At the OFR2 level, MoNi5 in P-62m (at 20 GPa) shows a V/N of 10 Å^3/atom.
According to r2SCAN+D3(BJ), hexagonal Mo3NbSe8 in P-6m2 has a V/N of 21 Å^3/atom.
According to AK13, rhombohedral BaSrScNbO6 in R3 (remark: doubtful) has an electron effective mass of 0.85 m0.
According to PBEsol+DMFT, TaNbN in P4/nmm has a largest long-lived d-shell local moment in the paramagnetic state of 0.097 μ_B, a largest equal-time local magnetic moment of any d shell of 1.701 μ_B and a quasiparticle mass renormalisation of 1.063.
At the PET-OMat-S+D3(BJ) (machine-learned potential) level, tetragonal selenium dioxide (SeO2) in P42/mbc (uniaxial [100] strain of -1.2%) shows a V/N of 15 Å^3/atom. In the lab, unstrained SeO2 (P42/mbc) shows a volume of 14.75 Å³/atom (286 K, diffraction).
According to rMS-RPBEl, MnRhP in P-62m has a total magnetic moment per atom of 1.1 μB/atom. Experiment gives MnRhP (P-62m) a saturation moment per atom of 1 μB (Fe2P type).
According to DFT (r2SCAN), Gd3InO in Pm-3m has a V/N of 23 Å^3/atom.
At the DFT (r2SCAN) level, rhombohedral Cr3Zn3O8 in R-3m shows a ΔEf of -2.1 eV per atom.